Calculated properties

Measurements on CdGeP2 (I-42d) find a volume of 22.15 Å³/atom (diffraction). r²SCAN predicts that chalcopyrite CdGeP2 (I-42d) has a volume of 22.5 Å³ per atom.
r²SCAN gives Ga2Al2P3Sb (P3m1) a volume of 22.4 Å³ per atom.
When unstrained Ga2Se2Te (I41md) is measured, the volume is 28.26 Å³/atom (diffraction). PET-OMat-S (machine-learned potential) gives Ga₂Se₂Te (No. 109) (uniaxial strain ∥ [001]: -0.5%) a volume of 30.2 Å³ per atom.
PBEsol predicts that SnSi₃ (No. 51) (uniaxial strain ∥ [001]: -2%) has a volume of 22.9 Å³ per atom.
PBEsol gives RhAsS (No. 29) a volume of 15.9 Å³ per atom.
rigid-ion Morse (force field) gives Ba₄Si₃GeO₁₂ (No. 1) a volume of 16.8 Å³ per atom.
PET-MAD-S 1.6 (machine-learned potential) predicts that Cd₂Hg₄STe₅ (No. 156) (uniaxial strain ∥ [11̄00]: +1.5%) has a volume of 34.0 Å³ per atom.
r²SCAN gives Ag₂CuAsO₄ (No. 82) a volume of 14.0 Å³ per atom.